| Compound | Symmetry | System | Functional | Volume [Å³/atom] | expt. |
|---|---|---|---|---|---|
| monoclinic AlGaO₃ | - | - | PBEsol | 10 | - |
| ScYN₂ | P4/mmm | uniaxial strain ε = -1.5% along [100] | PET-OMat-S (machine-learned potential) | 13 | - |
| BAlN₂ | P-4m2 | - | PET-OMat-S (machine-learned potential) | 8 | - |
| ReSSe | P63mc | - | PBE+D3(BJ) | 18 | - |
| GeY₂Sb₂Te₇ | P3m1 | +1.5% (0001) biaxial strain | rev-vdW-DF2 | 33 | - |
| MoWO₆ | Amm2 | +1.5% (001) biaxial strain | vdW-DF-C09 | 12 | - |
| Li4WO4 | I4/m | - | PBE | 11 | - |
| 4H-Cu | P6₃/mmc | - | PET-MAD-S 1.6 (machine-learned potential) | 11 | Cu (Fm-3m): volume 11.81 Å³/atom (diffraction) |
| MoW | R-3m | under 6 GPa pressure | PBE | 16 | - |
| Zr₂Zn | I4/mmm | - | PBEsol | 20 | - |
| Ca2VFeO5 | Cc | - | PBE+U | 13 | - |
| NbBiSr₂O₆ | P4/mmm | - | WC | 15 | - |
| NbTiSr₂O₆ | P4/mmm | - | PBEsol | 12 | - |
| AlGa2PAs2 | Imm2 | - | PBE | 23 | - |
| δ-SnAu | - | - | PET-MAD-S 1.6 (machine-learned potential) | 23 | volume 22.35 Å³/atom (diffraction) |
| Li2CdSn | Fm-3m | - | PET-MAD-S 1.6 (machine-learned potential) | 18 | - |
| Cu15Al4 | P4/mmm | - | r2SCAN | 12 | - |
| Sn3SSe5 | P3m1 | -2% biaxial strain in the (0001) plane | PBE+D3(BJ) | 25 | - |
| Ca₃BN₃ | P4/mmm | uniaxial strain ε = +2.25% along [100] | PET-OMat-S (machine-learned potential) | 15 | unstrained Ca3BN3 (P4/mmm): volume 14.78 Å³/atom (diffraction) |
| MgTe | F-43m | - | PET-OMat-S (machine-learned potential) | 35 | MgTe (P63mc): volume 33.00 Å³/atom (diffraction) |
| MoSnO₅ | Amm2 | under 10 GPa pressure | LDA | 13 | - |
| ZrSiO₄ | P2₁2₁2 | - | r2SCAN | 10 | ZrSiO4 (I41/amd): volume 10.90 Å³/atom (diffraction) |
| SnSSe | P-3m1 | - | PBE+D3(BJ) | 23 | - |
| Cr₃TiN₂ | Imm2 | - | PBEsol | 10 | - |